First-principles data

[DFT-PBEsol] tetragonal AlGa2PSb2 (space group I-4m2, #119), neutral Al monovacancy (V_Al), 30-atom cell, μ_i = μ_i(pure element): formation enthalpy = 1.76 eV
[DFT-r2SCAN] FePt5 (space group P-62m), (10-10) surface, 4.1 Å film: surface energy γ = 2.13 J/m²
[PBEsol+SOC] DyAg2In (space group Fm-3m), (110) surface, 4.9 Å film: net magnetic moment μ = 1.13 μB per atom
[DFT-PBEsol] ScRhGe (space group Pnma): electronic density of states near the Fermi level (within about 0.4 eV) = 0.481 states/eV per atom
[DFT-r2SCAN] monoclinic NbRhO4 (space group P2/c, #13), (010) face, film 17.1 angstroms in thickness: calculated band-gap energy = 0.94 eV
[DFT-PBEsol] tetragonal ZnHgMg2S4 (space group I-42m, #121): m_h* (harmonic average over directions) = 0.436 mₑ, shear modulus (VRH average) = 20.49 GPa, VRH Young's modulus = 55.45 GPa, single-crystal elastic constant C11 = 79.99 GPa, single-crystal elastic constant C12 = 56.58 GPa
[SCAN+rVV10] trigonal V3Sr2BaO9 (space group P-3m1, #164) (remark: doubtful: the cells may be in different spin or electronic states, so their differences needn't come from the stated change): electronic density of states near the Fermi level (within about 0.4 eV) = 0.357 states/eV per atom
[OFR2] monoclinic CaSrSb2O2Se3 (space group Cm, #8): electron band mass = 0.34 mₑ
[DFT-HSE06] triclinic Sn2Pb5S7 (space group P-1, #2), neutral Pb monovacancy (V_Pb) (site 3 of 3), 28-atom supercell: calculated width of the largest electronic gap close to E_F = 0.403 eV, calculated energy of the lowest unoccupied state relative to the highest occupied state = 0.000 eV
[DFT-r2SCAN] V3Rh5 (space group Amm2), neutral V vacancy (site 1 of 3), 32-atom cell: mean radial shift ⟨Δr⟩ of the defect's first neighbours (negative if inward) = -0.022 Å, largest displacement magnitude among host-lattice atoms = 0.116 Å
[r2SCAN+SOC] tetragonal AgPt3La2Si4 (space group P-4m2, #115), neutral Si monovacancy (V_Si) (site 2 of 3), 40-atom cell, μ_i = μ_i(pure element) (remark: doubtful: it includes the strain energy of another functional's geometry): formation enthalpy = 1.83 eV
[DFT-r2SCAN] rhombohedral W3Ta2 (space group R-3m, #166), (11-20) face, film 9.0 angstroms in thickness: average nearest-neighbor distance = 2.691 Å, extent of the slab's atomic coordinates along the surface normal = 6.772 Å, smallest interatomic separation = 2.642 Å
[DFT-HSE06] Fe4SiGe3 (space group R3): calculated band-gap energy = 0.00 eV
[PBEsol+DMFT] orthorhombic perovskite calcium ruthenium trioxide: calculated band-gap energy = 0.00 eV; vs experimental value: band gap 0 eV (a metal, no gap)
[DFT-r2SCAN] Ga7Te10 (space group R32), In substituting for Ga (site 1 of 3), 1 in 14: a-axis lattice constant = 14.60 Å, c lattice constant = 18.23 Å, avg. dopant–NN distance (4 neighbors) = 2.797 Å, per-atom volume change ΔV/V_0 = 1.273 %
[SG4] tetragonal GaNi7As2 (space group I4/mmm, #139), Si-on-As substitution (Si_As), site fraction 1/10: electronic density of states near the Fermi level (within about 0.4 eV) = 0.593 states/eV per atom
[DFT-PBEsol] hexagonal CuPd3 (space group P63/mmc, #194), (0001) face, film 6.7 angstroms in thickness (remark: doubtful): electronic density of states near the Fermi level (within about 0.2 eV) = 1.417 states/eV per atom
[HSEsol] tetragonal InAuTe2 (space group I-42m, #121), (001) face, film 13.8 angstroms in thickness: calculated band-gap energy = 1.98 eV
[WC] trigonal Cd2STe (space group P3m1, #156), N-on-S substitution (N_S) (site 2 of 3), site fraction 1/9 (remark: doubtful: it includes the strain energy of another functional's geometry): energy of substitution = 3.29 eV
[rVV10] trigonal MnSbTe (space group P3m1, #156), ultrathin sheet, 2L: calculated band-gap energy = 0.00 eV
[DFT-PBEsol] monoclinic Ni8PtCo4 (space group C2/m, #12): electronic density of states near the Fermi level (within about 0.4 eV) = 1.270 states/eV per atom, spin polarization around the Fermi energy = -63.40 %, shear modulus (VRH average) = 111.7 GPa, VRH Young's modulus = 289.6 GPa, largest on-site spin moment = 1.752 μB, Poisson's ratio (Hill) = 0.296
[DFT-r2SCAN] Cr23C6-type Al3Co20B6, O-on-B substitution (O_B), site fraction 1/6 (remark: doubtful): energy of substitution = 0.49 eV
[BEEF-vdW] tetragonal AlIrO4 (space group I41md, #109): electronic density of states near the Fermi level (within about 0.4 eV) = 0.335 states/eV per atom
[PET-OMat-S (machine-learned potential)] tetragonal Al4Au2YSi (space group P4/nmm, #129), neutral Al on the Au site (Al_Au) (8-fold site), 32-atom cell, μ_i = μ_i(pure element): formation enthalpy = 2.07 eV